Simulation summary

[r2SCAN] Sn4GaIn10 [#87]: volume = 29.6 Å³/atom
[r2SCAN+rVV10] Gd3LaO4Br4 [#38]: volume = 20.5 Å³/atom
[r2SCAN] Al2Ag6La [#123]: volume = 19.7 Å³/atom
[r2SCAN+U] LiUF4 [C2/c]: volume = 13.7 Å³/atom
[r2SCAN] HfScCS [#164]: volume = 15.1 Å³/atom
[r2SCAN] PbPtS2O8 [#12]: volume = 14.7 Å³/atom
[r2SCAN] Ho2SmCeN4 [#10]: volume = 15.2 Å³/atom
[r2SCAN+U] MoSn3Ba4O12 [#139]: volume = 14.0 Å³/atom
[r2SCAN] MgAg3ZnGa [P21/m]: volume = 17.0 Å³/atom
[r2SCAN+U] Yb2CuPo2O6(SO4)2 [P-1]: volume = 14.2 Å³/atom
[r2SCAN] Sn2InSc2 [#127]: volume = 23.9 Å³/atom
[r2SCAN+rVV10] TlLaCl4 [Pnma]: volume = 26.7 Å³/atom
[r2SCAN+rVV10] C16H14K2N6O5 [#5]: volume = 10.3 Å³/atom [measured: volume 11.08 Å³/atom (293 K, diffraction)]
[r2SCAN] PtNi8As2 [#8]: volume = 12.0 Å³/atom
[r2SCAN] La2NiIr4Sn3 [P-4m2]: volume = 20.9 Å³/atom
[r2SCAN+U] URb2I5Cl [#107]: volume = 45.5 Å³/atom
[r2SCAN] TcLi2Na2O4 [#12]: volume = 11.2 Å³/atom
[r2SCAN] Pt4TaCa2Ge3 [#115]: volume = 18.8 Å³/atom
[r2SCAN] Ga2NbHf2 [#127]: volume = 18.3 Å³/atom
[r2SCAN] Al3LaGe [#107]: volume = 20.7 Å³/atom
[r2SCAN+rVV10] C2H6ONCl [#11]: volume = 9.7 Å³/atom [measured: volume 10.42 Å³/atom (298 K, diffraction)]
[r2SCAN+rVV10] C6H2BrClI2 [P21]: volume = 18.7 Å³/atom [measured: volume 19.05 Å³/atom (173 K, diffraction)]
[r2SCAN+U] AmMnSr2O6 [#225]: volume = 13.4 Å³/atom
[r2SCAN] InPt2Ge [#59]: volume = 18.5 Å³/atom